Simulation summary

Ba2PCl (space group R-3m) | MACE-MPA-0 (machine-learned potential) | formation energy: -1.72 eV per atom
Ni2Zn2SbAs (space group P4mm, No. 99), P incorporated on the As sublattice, site fraction 1/4 | PET-OMAD-S (machine-learned potential) | substitution energy: -0.02 eV
InBNAs (space group R3m, No. 160) | PET-MAD-S 1.6 (machine-learned potential) | formation energy: -0.19 eV per atom
elemental magnesium (space group Fm-3m, No. 225), neutral interstitial H, 36-atom simulation cell, with respect to the elemental phases | vdW-DF2 (remark: doubtful: it includes the strain energy of another functional's geometry) | formation energy: -0.12 eV
MgHgSeTe (11-20) surface (space group R3m, No. 160), 4.4 Å thick layer | HSE06@PBE | ionization potential: 6.13 eV
HfTi2N2O (110) surface (space group I4mm, No. 107), 4.3 Å thick layer | revPBE | work function: 1.71 eV
cesium hexaiodoplatinate(IV) (space group Fm-3m, No. 225), (111) facet, 6.5 Å thick layer | r2SCAN | calculated smallest direct gap: 1.261 eV [expt.: bulk Cs2PtI6 (Fm-3m): band gap 1.3 eV (powder, experimental gap)]
galena (lead sulphide), (001) facet, 18.1 Å thick layer | r²SCAN+rVV10 | electron affinity: 3.20 eV [expt.: PbS (Fm-3m): electron affinity 4.6 eV (300 K)]
HfTi3O8 (space group P2, No. 3), neutral Ti monovacancy (site 2 of 3), calculated in a cell of 24 atoms | HSE06 | calculated widest gap near the Fermi level: 1.847 eV | calculated gap between filled and empty levels: 0.454 eV
Ca2CuO2Br2, Se substituting for Br in a sheet, 1 in 8 | optB88-vdW (remark: doubtful) | work function: 5.74 eV
HfTiGe2 (space group Amm2, No. 38), Zr incorporated on the Hf sublattice, Zr doping level: 25% | PBEsol | density of states within about 0.4 eV of the Fermi level: 0.515 states/eV per atom
Na2BrCl (space group P4/mmm, No. 123) | PET-OMAD-S (machine-learned potential) | formation energy: -1.74 eV per atom
Ti2Ga (space group P63/mmc), (10-10) surface, 7.7 Å film | PBEsol | work function: 3.93 eV
Ga4Al2Sb3As3 (010) surface (space group Cm, No. 8), 12.5 Å thick layer | PBE | ionization potential: 4.59 eV
Fe2GaN3 (010) surface (space group Imm2, No. 44), 4.7 Å thick layer | PET-OMat-S (machine-learned potential) | surface energy: 1.41 J/m²
Ti2InC MAX phase, Cd incorporated on the In sublattice, site fraction 1/8 | r²SCAN+SOC (remark: doubtful: it includes the strain energy of another functional's geometry) | substitution energy: 0.61 eV